Calculated properties

## NbMo2CN2 (P3m1), substitutional B impurity at the C site (BC), sublattice concentration 1/4
DFT (PBE) results
cell parameter a: 2.928 Å
length of lattice vector c: 8.576 Å
⟨d⟩ from the doped site to its 6 NNs: 2.236 Å
volume change per atom: 0.657 %

## barium disilicide (Pnma), substitutional In impurity at the Si site (InSi) (site 3 of 3), sublattice concentration 1/16
DFT (PBEsol) results
cell parameter a: 8.916 Å
lattice parameter b: 6.725 Å
length of lattice vector c: 11.33 Å
⟨d⟩ from the doped site to its 3 NNs: 2.798 Å
volume change per atom: 0.917 %

## chalcopyrite CdSnSb2, substitutional In impurity at the Sn site (InSn), biaxial ε∥ = +0.75% on (001), 25% In
DFT (PBEsol) results
cell parameter a: 6.545 Å
⟨d⟩ from the doped site to its 4 NNs: 2.813 Å
volume change per atom: -0.303 %

## ordered HgS0.2Te0.8 (Imm2), substitutional Bi impurity at the Te site (BiTe) (site 1 of 2), with 12.5% bismuth
DFT (PBEsol) results
cell parameter a: 4.421 Å
lattice parameter b: 22.73 Å
length of lattice vector c: 6.515 Å
⟨d⟩ from the doped site to its 4 NNs: 2.822 Å
volume change per atom: 0.419 %

## YSc4N5 (C2/m), O substituting for N (next to 6 Sc), 1 in 15
DFT (PBE) results
cell parameter a: 10.77 Å
lattice parameter b: 3.243 Å
length of lattice vector c: 7.963 Å
⟨d⟩ from the doped site to its 6 NNs: 2.321 Å
volume change per atom: -0.376 %

## FeOCl-type titanium nitride iodide
PBE+D3(BJ) results
cell parameter a: 3.500 Å
lattice parameter b: 3.947 Å
length of lattice vector c: 8.872 Å
density: 5.115 g/cc
avg. NN distance rNN: 2.272 Å
average layer-to-layer distance: 8.872 Å
experiment: a = 3.941, b = 3.515, c = 8.955 Å (on the paper's own axes)

## Ni2AuCuSn4 (P2/m), Ga substituting for Ni (next to 2 Cu and 6 Sn), 1 in 8
DFT (PBEsol) results
cell parameter a: 5.162 Å
lattice parameter b: 4.121 Å
length of lattice vector c: 7.064 Å
⟨d⟩ from the doped site to its 8 NNs: 2.708 Å
volume change per atom: 2.068 %

## GaAlP2 (Pm)
DFT (PBEsol) results
cell parameter a: 7.720 Å
lattice parameter b: 3.860 Å
length of lattice vector c: 10.89 Å
density: 3.246 g/cc
avg. NN distance rNN: 2.360 Å
β (conventional cell): 90.00 degrees